At the r²SCAN+D4 level, InGaN2 (P4/mmm) (remark: doubtful) shows a density of states within about 0.4 eV of the Fermi level of 0.059 states/eV per atom. At the LDA level, neutral hydrogen at an interstitial site in graphite (C) (P63/mmc) (periodic cell with 36 atoms) (remark: doubtful: the moment doesn't fit the electron count, so bands are partly filled on this k-mesh) shows a calculated gap between filled and empty levels of 0.000 eV. At the GGA-PBEsol level, a (010)-oriented orthorhombic Cd3SeTe2 surface (Imm2) (film 20.6 angstroms in thickness) (remark: doubtful: it includes the strain energy of another functional's geometry) shows a surface energy of 0.27 J/m². According to LDA, a 2D sheet of 2H-SnS2 (3-layer stack) has an electron affinity of 5.53 eV. In experiments on SnS2 (P-3m1), the electron affinity is 4.24 eV. According to LDA, a neutral Se vacancy (next to 1 Ga and 2 In) in a sheet of InGaSe2 (48-atom cell) has a calculated widest gap near the Fermi level of 1.343 eV and a calculated gap between filled and empty levels of 1.343 eV. According to LDA, BaSrLiReO6 (F-43m) has a volume of 12.1 Å³ per atom. According to LDA, a (11-20)-oriented trigonal AlYO3 surface (P3m1) (film 8.3 angstroms in thickness) has a mean distance to the nearest neighbour of 1.866 Å, a distance between the film's outermost nuclei of 7.384 Å and a shortest distance between two atoms of 1.733 Å. According to GGA-PBE, a neutral Ta-on-Hf antisite in Hf2Ta3C5 (Immm) (30-atom cell, from the pure elements) (remark: doubtful: it includes the strain energy of another functional's geometry) has a formation energy of 0.75 eV. At the optB88-vdW level, a (110)-oriented tetragonal TiZrN2 surface (P4/mmm) (film 4.4 angstroms in thickness) shows a work function of 2.77 eV. At the r²SCAN level, trigonal TaN (P-3m1) (-1.5% biaxial strain in the (0001) plane) shows a density of states within about 0.4 eV of the Fermi level of 0.216 states/eV per atom. According to PET-OMAD-S (machine-learned potential), ZnTe has a volume of 28.0 Å³ per atom. As measured, it has a volume of 28.22 Å³/atom (diffraction). According to HSEsol, cubic KTaO3 (Pm-3m) has a calculated widest gap near the Fermi level of 3.480 eV and a calculated gap between filled and empty levels of 3.480 eV. Measurements on it find a band gap of 3.5 eV (n-type). At the SCAN level, a neutral silicon vacancy defect (site 3 of 9) in triclinic GeSi9 (P1) (30-atom host supercell, Ge-rich regime) (remark: doubtful: it includes the strain energy of another functional's geometry) shows a formation energy of 3.26 eV. At the GGA-PBEsol level, trigonal Ga3Al3As3SbP2 (P31m) (remark: doubtful) shows a mean electronic relative permittivity of 11.19 and a long-wavelength refractive index (mean over directions) of 3.345. According to GGA-PBEsol, tetragonal AgCuIn4 (I422) has a lowest optical phonon at the zone centre (negative if imaginary) of 62.65 cm⁻¹. At the GGA-PBE level, a neutral nitrogen vacancy defect (next to 6 Sc) in trigonal Sc2InN3 (P-3m1) (+3% biaxial strain in the (0001) plane (cubic {111}), 24-atom supercell, referenced to the pure elements) (remark: doubtful: it includes the strain energy of another functional's geometry) shows a formation energy of 4.02 eV. According to AM05, Zr substituting for Sc in wolframite-type ScTaO4 (P2/c) (1 in 4) (remark: doubtful: it includes the strain energy of another functional's geometry) has a substitution energy of 1.72 eV. According to GGA-PBE, a substitutional silver dopant in hcp Mg (with 6.25% silver) has a density of states within about 0.4 eV of the Fermi level of 0.390 states/eV per atom. According to GGA-PBE, the (100) surface of Pd2GeSi (Pmn21) (7.0 Å film) has a work function of 4.46 eV. According to GGA-PBE, Ta6CN5 (Amm2) (remark: without LO-TO splitting) has a highest zone-center phonon of 752 cm⁻¹. At the r²SCAN level, Ta2Nb2CN3 (P3m1) (remark: doubtful: it includes the strain energy of another functional's geometry) shows a formation energy of -1.12 eV per atom. According to LDA, monoclinic GaScSb2SeTe5 (Pm) (remark: doubtful: it includes the strain energy of another functional's geometry) has an energy of mixing from GaSb3SeTe5 and GaSc3SeTe5 in the Pm structure of 39.09 meV/atom. According to GGA-PBEsol, rhombohedral NaLiTaNbO6 (R3) has a static dielectric constant of 44.9. According to revPBE, orthorhombic KNaTaNbO6 (Pmmm) has a formation energy of -2.50 eV per atom.